compound  space group  case  method  remark  result  experiment
rhombohedral LaAlO3  R-3c  -  vdW-DF2  -  calculated widest gap near the Fermi level 4.103 eV; calculated gap between filled and empty levels 4.103 eV  band gap 5.6 eV (single crystal, optical measurement)
Sr2Bi2O5  P21/m  -  HSE06 hybrid DFT  -  calculated widest gap near the Fermi level 3.265 eV; calculated gap between filled and empty levels 3.265 eV  -
CsSbF4  C2, monoclinic  Cl-for-F substitution (1-fold site), site fraction 1/16  DD-PBE0  -  calculated widest gap near the Fermi level 7.776 eV; calculated gap between filled and empty levels 7.776 eV  -
CsHgBiF6  P312, trigonal  -  PBE0  -  calculated widest gap near the Fermi level 5.688 eV; calculated gap between filled and empty levels 5.688 eV  -
Cd3Zn3S2Se4  Cm, monoclinic  As-for-S substitution (site 2 of 2), site fraction 1/6  HSE06 hybrid DFT  doubtful: the run may have ended in a false, metastable or unconverged electronic or spin state  calculated widest gap near the Fermi level 1.323 eV; calculated gap between filled and empty levels 0.000 eV; largest spin moment on one atom 0.268 μB  -
Rb2PdO2  Cmc2_1, orthorhombic  Ba-for-Rb substitution (4-fold site), site fraction 1/12  GW (G0W0@HSE06)  doubtful  calculated widest gap near the Fermi level 2.040 eV; calculated gap between filled and empty levels 2.040 eV  -
CsSr2Nb3O10  P4/mmm, tetragonal  neutral O vacancy (5-fold site), 32-atom supercell  CAM-B3LYP  doubtful: the k-mesh, or the interpolation on it, may be too coarse  calculated widest gap near the Fermi level 3.610 eV; net spin moment of the cell 0.500 μB; largest spin moment on one atom 0.111 μB  -
huanzalaite (MgWO4)  -  Se-for-O substitution (next to 1 W), site fraction 1/16  AM05  -  calculated widest gap near the Fermi level 1.989 eV; calculated gap between filled and empty levels 1.989 eV  undoped MgWO4 (wolframite, P2/c): band gap 4.06 eV (direct, optical absorption)
Cd2HgSeTe2  P3m1  Cl substituting for Se (site 1 of 2), 1 in 6  HSE06 hybrid DFT  -  calculated widest gap near the Fermi level 0.357 eV; calculated gap between filled and empty levels 0.000 eV  -
ZrTi2Pt3Si3  P3m1  -  r2SCAN meta-GGA  -  calculated widest gap near the Fermi level 1.235 eV; calculated gap between filled and empty levels 1.235 eV  -
Hf3Zr2SSe9  P3m1, trigonal  Cl-for-Se substitution (site 1 of 9), site fraction 1/36  DD-r2SCANH  -  calculated widest gap near the Fermi level 0.720 eV; calculated gap between filled and empty levels 0.000 eV  -
NaCl-type SrO  -  vanadium-for-Sr substitution, site fraction 1/16  B1WC  doubtful  calculated widest gap near the Fermi level 2.278 eV  undoped SrO (Fm-3m): band gap 5.7 eV
MgAl2O4  Cmcm, orthorhombic  Zr-for-Mg substitution, site fraction 1/6  DD-PBE0  -  calculated widest gap near the Fermi level 6.157 eV; calculated gap between filled and empty levels 1.949 eV; net spin moment of the cell 0.000 μB; largest spin moment on one atom 0.039 μB  -
ScInAl6N8  C2/m, monoclinic  neutral N self-interstitial, 32-atom supercell  r2SCAN meta-GGA  -  calculated widest gap near the Fermi level 0.617 eV; calculated gap between filled and empty levels 0.000 eV  -
ilmenite NiTiO3  R-3, rhombohedral  Lu-for-Ti substitution, site fraction 1/8  DFT (PBEsol)  not the ground state  calculated widest gap near the Fermi level 0.539 eV; calculated gap between filled and empty levels 0.000 eV  -
BaSrAgSb  F-43m, cubic  -  HSE06 hybrid DFT  -  calculated widest gap near the Fermi level 0.543 eV; calculated gap between filled and empty levels 0.543 eV  -